* In4Te2SeS (P3m1, No. 156), +3% biaxial strain in the (0001) plane: HSE06@PBE (remark: doubtful: the step to a band edge, which was taken from another method's bands, may not hold here) theoretical band gap Eg 0.00 eV
* InSc4YN6 (Amm2, No. 38), -1.2% biaxial strain in the (001) plane: rev-vdW-DF2 theoretical band gap Eg 1.04 eV
* NbHfGe4 (F222, No. 22), -1.5% biaxial strain in the (001) plane: PBE+rVV10L theoretical band gap Eg 0.00 eV
* zinc-blende ScN (F-43m, No. 216): LAK theoretical band gap Eg 2.95 eV [experiment: ScN (Fm-3m): band gap 0.9 eV]
* ScF3 (P-3m1, No. 164), at 12 GPa: PBE+SOC theoretical band gap Eg 5.91 eV
* CaSrH4 (Pmn21, No. 31): hybrid DFT (HSE06) theoretical band gap Eg 3.90 eV
* Nb2AsP (Cc, No. 9), +1.6% biaxial strain in the (001) plane: SCAN theoretical band gap Eg 0.00 eV
* V2Sr3O8 (R-3m, No. 166): vdW-DF theoretical band gap Eg 3.49 eV [experiment: band gap 3.75 eV (powder, UV-vis diffuse reflectance)]